barium orthovanadate (Ba$_3$V$_2$O$_8$) in R-3m, no. 166
functional: BLYP
theoretical band-gap energy: 3.6 eV
measured: optical gap = 4.0 eV (rhombohedral, fundamental absorption boundary, optical absorption)

La$_2$ZrS$_5$ in Pnma, no. 62
functional: B3LYP
theoretical band-gap energy: 2.4 eV

AsI3 in R-3, on the r2SCAN+rVV10 structure
functional: evGW0
theoretical band-gap energy: 3.2 eV
measured: band gap = 2.08 eV (293 K, indirect, optical absorption)

sphalerite zinc telluride, on the r2SCAN+rVV10 structure
functional: LC-ωPBE
theoretical band-gap energy: 6.7 eV
measured: band gap = 2.39 eV (2 K)

ilmenite NaBiO3 in R-3
functional: PBEsol
theoretical band-gap energy: 1.3 eV
measured: band gap = 2.53 eV

monoclinic CaSi$_2$O$_5$
functional: HSEsol
theoretical band-gap energy: 7.0 eV

covellite copper(II) sulfide
functional: r²SCAN+D3
theoretical band-gap energy: 0.0 eV

NaBaP$_3$O$_9$ in P2$_1$2$_1$2$_1$, no. 19, on the r2SCAN structure
functional: DD-r²SCANH with spin-orbit coupling
theoretical band-gap energy: 10.1 eV

perovskite gadolinium scandate, on the r2SCAN structure
functional: CAM-B3LYP
theoretical band-gap energy: 9.4 eV

tetragonal rubidium dihydrogen phosphate
functional: r²SCAN+D3
theoretical band-gap energy: 6.3 eV

cubic barium stannate in Pm-3m, no. 221
functional: r²SCANh
theoretical band-gap energy: 2.5 eV
measured: band gap = 3.1 eV (perovskite)

marcasite-type ruthenium diantimonide
functional: B3LYP
theoretical band-gap energy: 0.9 eV
measured: band gap = 0.3 eV (powder, 300 K, thermal activation of conductivity)

wolframite-type MnMoO4 in P2/c
functional: PBE+U
theoretical band-gap energy: 2.0 eV

chalcopyrite MgSiP2 in I-42d, on the r2SCAN structure
functional: r²SCAN's gap plus its shift to 300 K, by r²SCAN's harmonic phonons, and in part a learned potential's expansion of a structure that it relaxed and DFT didn't
theoretical band-gap energy: 1.5 eV
measured: band gap = 2.03 eV (chalcopyrite)

zircon-type ytterbium orthovanadate
functional: HSE06, corrected for spin-orbit coupling
theoretical band-gap energy: 4.3 eV
measured: band gap = 3.79 eV (optical absorption)

calcium zinc oxysulfide (CaZnOS) in P6$_3$mc, no. 186, on the r2SCAN structure
functional: CAM-B3LYP
theoretical band-gap energy: 6.9 eV
measured: optical gap = 4.5 eV (the peak of the host exciton's band, not its onset, at 10 K, by luminescence excitation spectroscopy, on a powder)

bismuth thiophosphate (BiPS$_4$) in Ibca, no. 73, on the r2SCAN+rVV10 structure
functional: HISS
theoretical band-gap energy: 2.6 eV

zincblende magnesium sulfide, on the r2SCAN structure
functional: QSGW with the vertex
theoretical band-gap energy: 5.6 eV

K$_2$Au$_2$SnS$_4$ in P-1, no. 2, on the r2SCAN+rVV10 structure
functional: r²SCAN with spin-orbit coupling
theoretical band-gap energy: 2.0 eV
measured: band gap = 2.75 eV (triclinic)

pyrite cobalt disulfide
functional: vdW-DF-cx
theoretical band-gap energy: 0.0 eV
measured: band gap = 0 eV (a metal, no gap)

rubidium tetrachloroaurate (RbAuCl$_4$) in C2/c, no. 15
functional: optB86b-vdW
theoretical band-gap energy: 1.8 eV
measured: optical gap = 2.37 eV (layered ABX4 type, monoclinic, powder absorption spectroscopy)

Eu$_3$Sb$_4$S$_9$ in Pnma, no. 62
functional: r²SCAN, corrected for spin-orbit coupling
theoretical band-gap energy: 0.0 eV

dimorphite (As4S3) in Pnma
functional: r2SCAN
theoretical band-gap energy: 2.4 eV

c-silicon, on the r2SCAN structure
functional: PBE0
theoretical band-gap energy: 1.8 eV
measured: band gap = 1.1 eV (diamond cubic)

rock-salt sodium iodide
functional: HSEsol
theoretical band-gap energy: 4.6 eV
measured: band gap = 5.89 eV

B2 thallium chloride
functional: BLYP
theoretical band-gap energy: 2.5 eV
measured: band gap = 3.2 eV (cubic)

tetragonal bismuth oxyiodide in P4/nmm, no. 129, on the r2SCAN+rVV10 structure
functional: G₀W₀@PBE
theoretical band-gap energy: 2.6 eV
measured: band gap = 1.89 eV

Ca$_{10}$Ge$_{16}$B$_6$O$_{51}$ in Pba2, no. 32
functional: revPBE
theoretical band-gap energy: 2.8 eV

LiSrBO$_3$ in P2$_1$/c, no. 14
functional: HSE06
theoretical band-gap energy: 6.2 eV
measured: LiSrBO3 (P21/c): optical gap = 5.81 eV (powder, Gd-doped phosphor study, sol-gel, diffuse reflectance)

ZnSb2O6 in P42/mnm, on the r2SCAN structure
functional: G₀W₀@HSE06
theoretical band-gap energy: 3.7 eV
measured: band gap = 3.38 eV (tri-rutile, single crystal, optical absorption)

KGaSnSe$_4$ in I222, no. 23
functional: HSEsol
theoretical band-gap energy: 2.7 eV
measured: KGaSnSe4 (γ, cubic, Pa-3): band gap = 2.1 eV

CsTa₃O₆(SeO₃)₂ in P3̄m1, No. 164, on the r2SCAN structure
functional: HSE06
theoretical band-gap energy: 4.1 eV